Computed values

rock-salt CsF, P = 2 GPa by GW (G0W0 from PBE) → calculated lowest direct bandgap 8.369 eV
Ga₄Sb₃As (P-43m) by GGA-PBE → electronic DOS in a window of about ±0.4 eV centered on the Fermi energy 0.041 states/eV per atom, ΔH_mix relative to GaSb (F-43m) and GaAs (F-43m) 19.64 meV per atom
NaAg2 (Fd-3m) by r²SCAN → electrical resistivity at 300 K 6.0 μΩ cm
AlB2-type YB2 (P6/mmm) by MACE-MPA-0 (machine-learned potential) → cell volume per atom 11.9 Å³ per atom; vs measured: volume = 12.12 Å³/atom (diffraction)
MgSnN2 (R-3m) by PET-OMat-S (machine-learned potential) → B_0 149 GPa
NaCl-type CaSe by GGA-PBEsol → a 5.876 Å, mass density 3.898 g/cc, average nearest-neighbor distance ⟨d_NN⟩ 2.938 Å, Se–neighbour distance averaged over the 6 closest atoms 2.938 Å; vs measured: a = 5.924 Å, density = 3.8 g/cm³
BN (P-6m2), ε_biax = -1.5% in the (0001) plane by DFT-LDA → energy relative to the unstrained structure 15.11 meV per atom, average in-plane normal stress (+ tensile, − compressive) -18.76 GPa
K2CaF4 (I4/mmm) by HSE06@PBE → calculated band gap E_g 8.16 eV